With GGA-PBEsol, we obtain for ZrTa6C7 (R-3m) (at a pressure of 16 GPa) a DOS near E_F (about ±0.4 eV) of 0.283 states/eV per atom.

Calculations on VTaO4 (I-4m2) (-2% biaxial strain in the (110) plane) with LAK yield an average volume per atom of 12.2 Å^3/atom.

When TaSi2 (P6222) is measured, the shear modulus is 151 GPa (295 K, resonant ultrasound spectroscopy), the Young's modulus is 359 GPa (295 K, resonant ultrasound spectroscopy) and the Poisson's ratio is 0.1892 (single crystal, resonant ultrasound spectroscopy). Calculations on C40 TaSi2 with GGA-PBEsol yield a DOS near E_F (about ±0.2 eV) of 0.366 states/eV per atom, a G_VRH of 152.2 GPa, a VRH-averaged elastic modulus E of 363.1 GPa, a ΔE relative to P6422 of 0.00 meV/atom, a Poisson's ratio from the Hill-averaged bulk and shear moduli of 0.193 and an aggregate compressional wave velocity V_P of 6.603 km s⁻¹.

With PBE+D3(BJ)-ATM, we obtain for ScInN2 (P4/mmm) (+3% uniaxial strain along [001]) a lowest zone-center optical phonon frequency (negative if imaginary) of 109.9 cm⁻¹.

Calculations on Hf2VCN2 (P3m1) (on the lattice of Hf2ZrCN2) with GGA-PBE yield a mean nearest-neighbor separation of 2.221 Å and an average V-site bond length (6 nearest neighbors) of 2.293 Å.

With GGA-PBEsol, we obtain for CsPbBr2I (P4/mmm) (remark: without LO-TO splitting) a top zone-centre optical mode of 89 cm⁻¹.

Calculations on BaSrPb2O6 (P4/mmm) with r²SCAN yield an average volume per atom of 15.5 Å^3/atom.

With rigid-ion Morse (force field), we obtain for Zn4GeSiO8 (I-4) (uniaxial [100] strain of +4.5%) an average volume per atom of 11.8 Å^3/atom.

With HSE06@PBE, we obtain for Cs2SeBr6 (Fm-3m) (-1% (001) biaxial strain) a computed VBM–CBM gap of 2.54 eV.

Experimentally, NbOCl3 (P42/mnm) at ambient pressure has a volume of 23.40 Å³/atom (diffraction). With rev-vdW-DF2, we obtain for NbOCl3 (P42/mnm) (at a pressure of 1.5 GPa) an average volume per atom of 21.1 Å^3/atom.

Calculations on Co4Al3C2 (P4/mmm) with GGA-PBE yield a total magnetic moment per atom of 0.11 μ_B/atom.

Experiment gives unstrained ZnGeP2 (I-42d) a smallest direct gap of 2.39 eV (300 K, reflectance spectra). With HSE06@PBE, we obtain for ZnGeP2 (I-42d) (keeping the CdGeP2 lattice) a computed smallest direct gap of 1.331 eV.